Calculated properties

When Ga2PAs in Pmn21 is calculated with HSE06, the computed E_g (direct) is 2.074 eV. Experiment gives GaP0.5As0.5 (alloy, F-43m) a smallest direct gap of 2.04 eV (polycrystal, 1e+17 carriers per cm³, 300 K, electroreflectance).
We ran GGA-PBEsol on PdNa₂C₂ in P3̄m1, no. 164 (+2% (0001) biaxial strain, out-of-plane dimension fixed) and found that its computed E_g (direct) is 0.775 eV. As measured, unstrained PdNa2C2 (P-3m1) has a smallest direct gap of 2.09 eV (powder, diffuse reflectance).
When perovskite potassium trifluoromagnesate is calculated with GW (G0W0@PBE), the computed E_g (direct) is 11.68 eV.
We ran r²SCAN+D3(BJ) on B₄N₃P in P6̄m2, no. 187 and found that its computed E_g (direct) is 0.228 eV.
We ran PBE0 on SnSi2Ge3 in I-4m2 (+1.5% biaxial strain in the (001) plane, other dimensions held) and found that its computed E_g (direct) is 1.411 eV.
When MoSTe in R3m, no. 160 (uniaxially strained by +2% along [11̄00], zero transverse strain) is calculated with HSE06@PBE, the computed E_g (direct) is 1.755 eV.
When GaB2As3 in Imm2 (+1% biaxial strain in the (001) plane, other dimensions held) is calculated with PW91, the computed E_g (direct) is 0.856 eV.
We ran GGA-PBEsol on ZrSi₄C₅ in R3m, no. 160 and found that its computed E_g (direct) is 0.726 eV.
When cesium triiodogermanate in P4/mbm, no. 127 is calculated with PBE0@PBE, the computed E_g (direct) is 1.785 eV. When CsGeI3 (R3m) is measured, the band gap is 1.6 eV.
When ordered Ge₀.₅Si₀.₅O₂ in P321, no. 150 (under biaxial strain of -0.8% in the (0001) plane) is calculated with r²SCAN, the computed E_g (direct) is 4.662 eV.
We ran HSE06@PBE on ordered Al₀.₅Ga₀.₅P₀.₇₅As₀.₂₅ in Pm, no. 6 (at a pressure of 2 GPa) and found that its computed E_g (direct) is 2.138 eV.
When CuAu-ordered Ga₀.₅Al₀.₅N is calculated with HSE06@PBE, the computed E_g (direct) is 4.176 eV.
When ordered SrTi₀.₅Zr₀.₅O₃ in I4/m, no. 87 is calculated with r²SCANh, the computed E_g (direct) is 3.909 eV.
We ran PBE0@PBE on RbSbF6 in R-3 and found that its computed E_g (direct) is 8.275 eV.
We ran HSE06@PBE on anatase-type zirconium(IV) oxide in I4₁/amd, no. 141 (+3% (001) biaxial strain, out-of-plane dimension fixed) and found that its computed E_g (direct) is 5.840 eV. In experiments on unstrained ZrO2 (monoclinic, P21/c), the smallest direct gap is 5.3 eV (electron energy loss spectroscopy).
We ran GGA-PBE on InKClBr in P4mm, no. 99 and found that its computed E_g (direct) is 2.838 eV.
We ran r²SCAN on Ag3AsO3 in R3c and found that its computed E_g (direct) is 2.525 eV.
When ordered Cd₀.₅Zn₀.₅Te₀.₂₅Se₀.₇₅ in Fmm2, no. 42 is calculated with r²SCAN0, the computed E_g (direct) is 2.490 eV.
When ZnMg₅O₆ in P2/m, no. 10 (-2.4% strain applied along the [001] axis) is calculated with HSE06@PBE, the computed E_g (direct) is 5.479 eV.
When zinc tin trioxide in C2/m, no. 12 is calculated with PBE+D3, the computed E_g (direct) is 0.960 eV. Measurements on ZnSnO3 (R-3) find an optical gap of 3.7 eV (at an unstated temperature, by optical absorption).
When a 2D slab of YLaGeI₂ is calculated with HSE06@PBE, the computed E_g (direct) is 0.991 eV.
We ran PBEsol+D3(BJ) on ordered In₀.₂₅Al₀.₇₅Sb in P4̄m2, no. 115 and found that its computed E_g (direct) is 1.040 eV.
We ran HSE06@PBE on AlB₃N₃P in Cm, no. 8 (under biaxial strain of +1% in the (001) plane) and found that its computed E_g (direct) is 2.120 eV.
When ordered Cd₀.₅Zn₀.₅WO₄ in P2, no. 3 is calculated with rSCAN, the computed E_g (direct) is 3.036 eV.